DFT results

formula, space group, system, functional, volume per atom [Å3/atom], lab value
La3LuO6, "P3m1, No. 156", under an applied pressure of 10 GPa, PBEsol, 14.1, -
AlSb, "F-43m, No. 216", under an applied pressure of 2 GPa, HSE06, 28.4, AlSb (F-43m) at ambient pressure: volume 28.86 Å³/atom (diffraction)
Cd2HgS2Te, "Imm2, No. 44", -, HSE06, 28.5, -
BaHfAs2O8, "C2/m, No. 12", under an applied pressure of 16 GPa, r2SCAN, 12.5, -